First-principles data

tetragonal AlInP<sub>2</sub>(110) (I-42d, #122), 4.0 Å thick by GGA-PBEsol -> E<sub>vac</sub> − E<sub>VBM</sub> 5.74 eV
cementite (Fe<sub>3</sub>C) by r2SCAN+rVV10 -> V/N 9.5 Å^3/atom [observed: volume 9.71 Å³/atom (diffraction)]
2H-BaNiO3 (P63/mmc), Br substituting for O, 8.33% Br by GGA-PBEsol -> total spin magnetic moment of the cell 1 μ_B, highest spin magnetic moment among all atomic sites 0.633 μ_B
rhombohedral AlAgSe<sub>2</sub>(11-20) (R-3m, #166), 7.4 Å thick by r2SCAN meta-GGA -> calculated direct band gap 2.595 eV [observed: bulk AlAgSe2 (I-42d): band gap 2.7 eV (powder, diffuse reflectance)]
orthorhombic AuRh<sub>2</sub>Sc<sub>5</sub> (Fmmm, #69), neutral interstitial gold, 32-atom supercell by optB88-vdW -> near-Fermi-level density of states (DOS, window half-width ≈ 0.4 eV) 0.929 states/eV per atom
rhombohedral Fe<sub>3</sub>Te<sub>4</sub> (R-3, #148), substitutional sulfur on the tellurium site (3-fold site), 1 out of 16 by PET-OMat-S (machine-learned potential) -> energy of substitution -0.62 eV
monoclinic In<sub>5</sub>NP<sub>3</sub>As(010) (Cm, #8), 4.0 Å thick by MS1 -> E<sub>vac</sub> − E<sub>VBM</sub> 5.54 eV
tetragonal GaIr<sub>2</sub>Ti (P4/mmm, #123), substitutional aluminum on the gallium site, 1 out of 8 by SevenNet-0 (machine-learned potential) -> energy of substitution -0.84 eV
rhombohedral Ag<sub>3</sub>Cs<sub>3</sub>P<sub>2</sub> (R-3m, #166), neutral missing phosphorus atom, 32-atom supercell by r2SCAN meta-GGA -> average outward breathing displacement of the defect's nearest neighbours -0.026 Å, maximum host-atom displacement Δr<sub>max</sub> 0.355 Å
tetragonal ZnNiPtTi (I-4m2, #119), substitutional hafnium on the titanium site, 1 out of 8 by r2SCAN meta-GGA -> lattice parameter along the a axis 3.871 Å, unit-cell edge length c 7.307 Å, ⟨d⟩ from the doped site to its 12 NNs 2.729 Å, ΔV<sub>atom</sub>/V<sub>atom</sub> 1.253 %
Cd2Mg3HgZn2S8 (C2) by GGA-PBEsol -> m<sub>e</sub>* 0.18 m_0
hexagonal Ag<sub>6</sub>AuPd (P-6m2, #187) by GGA-PBEsol -> near-Fermi-level density of states (DOS, window half-width ≈ 0.4 eV) 0.281 states/eV per atom